With r2SCAN, we obtain for Nb3VS10 (space group Pm) a m$_{h}$* (harmonic average over directions) of 1.515 m₀.
With WC, we obtain for tetragonal tungsten(VI) oxide (space group P4/ncc, #130) ([001] axis strained uniaxially by +0.75%) (remark: doubtful) a m$_{h}$* (harmonic average over directions) of 1.725 m₀.
Calculations on ordered CdSe$_{0.5}$Te$_{0.5}$ (space group P$\bar{4}$m2, #115) (+3% [100] uniaxial strain, lateral dimensions fixed) with PBEsol (remark: doubtful: the gap is so narrow that the bands may be inverted) yield a m$_{h}$* (harmonic average over directions) of 0.106 m₀.
Calculations on C (space group C2/m) (+1% uniaxial strain along [100], other dimensions held) with PBEsol yield a m$_{h}$* (harmonic average over directions) of 0.535 m₀, an elastic strain energy of 2.079 meV/atom and a σ (uniaxial, tension positive) of 11.25 GPa. Experiment gives unstrained C (diamond, Fd-3m) a hole mass of 0.75 m_e (Hall effective mass).
With rev-vdW-DF2, we obtain for tin disulfide (space group P2$_{1}$/c, #14) a m$_{h}$* (harmonic average over directions) of 0.532 m₀.
Calculations on bismuth oxyselenide (space group I4/mmm, #139) (-2.4% [100] uniaxial strain, lateral dimensions fixed) with HLE17 yield a m$_{h}$* (harmonic average over directions) of 0.547 m₀. When unstrained Bi2O2Se (I4/mmm) is measured, the hole mass is 0.3 m_e (single crystal, transverse, ARPES).
With optB88-vdW, we obtain for LaCdPS (space group R$\bar{3}$m, #166) (shear strain of +5.4% between the [0001] and [1$\bar{1}$00] directions) a m$_{h}$* (harmonic average over directions) of 0.673 m₀.
Calculations on gallium niobate (space group C2/m, #12) (+3% isotropic strain within the (001) plane) with PBEsol (remark: doubtful) yield a m$_{h}$* (harmonic average over directions) of 2.898 m₀.
Calculations on Al$_{3}$NO$_{7}$ (space group R3m, #160) with r2SCAN (remark: doubtful) yield a m$_{h}$* (harmonic average over directions) of 3.427 m₀.
Calculations on CdZn3O4 (space group Cm) (on the lattice of MgZn3O4) with LAK yield a m$_{h}$* (harmonic average over directions) of 0.587 m₀.
With PBEsol, we obtain for a freestanding sheet of Sn$_{3}$S$_{4}$Se$_{2}$ (biaxially strained in plane by +3%) a m$_{h}$* (harmonic average over directions) of 0.432 m₀, an elastic strain energy of 17.69 meV/atom and an average in-plane stress σ$_{2D}$ (+ tensile, − compressive) of 2.272 N/m.
Calculations on LaY$_{2}$In$_{3}$Se$_{6}$ (space group C2/c, #15) with r2SCAN yield a m$_{h}$* (harmonic average over directions) of 0.258 m₀ and an energy difference ΔE with respect to the C2/m arrangement having 67% dissimilar-atom pairs of -0.427 meV/atom.
With WC, we obtain for In$_{2}$Al$_{3}$PAs$_{4}$ (space group Imm2, #44) a m$_{h}$* (harmonic average over directions) of 0.168 m₀.
With PBEsol, we obtain for InGa$_{4}$P$_{2}$As$_{3}$ (space group Imm2, #44) a m$_{h}$* (harmonic average over directions) of 0.102 m₀.
Calculations on Cs$_{2}$HgSe$_{2}$ (space group C2/m, #12) with HSE06 (remark: doubtful) yield a m$_{h}$* (harmonic average over directions) of 1.314 m₀.
Calculations on Cu6GeWSe8 (space group F-43m) with r2SCAN (remark: doubtful: the gap is so narrow that the bands may be inverted) yield a m$_{h}$* (harmonic average over directions) of 0.229 m₀.
With r2SCAN, we obtain for CaCdPH (space group P6$_{3}$mc, #186) (+1% isotropic strain within the (0001) plane) a m$_{h}$* (harmonic average over directions) of 0.750 m₀, an elastic strain energy of 1.320 meV/atom and a mean biaxial stress (tension positive) of 1.165 GPa.
Calculations on BaPbHgO$_{2}$I$_{2}$ (space group Cm, #8) with r2SCAN yield a m$_{h}$* (harmonic average over directions) of 1.320 m₀, a Hill-averaged shear modulus G$_{H}$ of 13.92 GPa, a Hill-averaged Young's modulus of 36.04 GPa, a Poisson's ratio (Voigt–Reuss–Hill average) of 0.295 and a longitudinal wave velocity of the polycrystalline aggregate of 2.614 km s⁻¹.
Calculations on C$_{28}$H$_{22}$O$_{2}$S$_{4}$ (space group P2$_{1}$/c, #14) (pressure: 2 GPa) with HLE17 yield a m$_{h}$* (harmonic average over directions) of 1.560 m₀.
With rev-vdW-DF2, we obtain for SrMgBi4O8 (space group Cm) (remark: doubtful) a m$_{h}$* (harmonic average over directions) of 1.667 m₀.
Calculations on silver(I) dichromate (space group C2/m, #12) with PBEsol (remark: doubtful) yield a m$_{h}$* (harmonic average over directions) of 1.315 m₀.
With r2SCAN, we obtain for MgAg$_{2}$MnO$_{4}$ (space group P2/m, #10) a m$_{h}$* (harmonic average over directions) of 0.813 m₀ and a max. atomic spin moment m$_{s}$ of 2.682 μ_B.
With r2SCAN+rVV10, we obtain for alpha-nickel molybdate (+2.4% isotropic strain within the (100) plane) (remark: doubtful) a m$_{h}$* (harmonic average over directions) of 3.669 m₀.
Calculations on BeGa$_{2}$Te$_{4}$ (space group I$\bar{4}$, #82) (+1% isotropic strain within the (001) plane) with HLE17 yield a m$_{h}$* (harmonic average over directions) of 0.329 m₀.